We ran r²SCAN+rVV10 on Cl8Cs6Pb (R-3, no. 148) and found that its volume is 37.9 Å³/atom.

We ran r2SCAN on Ba2Ca (Pnma) and found that its volume is 57.4 Å³/atom.

We ran r2SCAN on CoGa4Pt3Y2 (P-4m2, no. 115) and found that its volume is 17.9 Å³/atom.

When potassium disulfide (P-62m, no. 189) is calculated with r²SCAN+rVV10, the volume is 29.8 Å³/atom.

We ran r2SCAN on C3Fe7 (Pnma, no. 62) and found that its volume is 9.1 Å³/atom. In the lab, it shows a volume of 9.31 Å³/atom (diffraction).

We ran r2SCAN on BBaCuS3 (C2/m, no. 12) and found that its volume is 22.1 Å³/atom.

When AlBaIn4Mg2 (R-3m, no. 166) is calculated with r2SCAN, the volume is 27.2 Å³/atom.

When GaHfNi2 (P63/mmc, no. 194) is calculated with r2SCAN, the volume is 14.1 Å³/atom. Experimentally, GaHfNi2 (Fm-3m) has a volume of 13.81 Å³/atom (diffraction).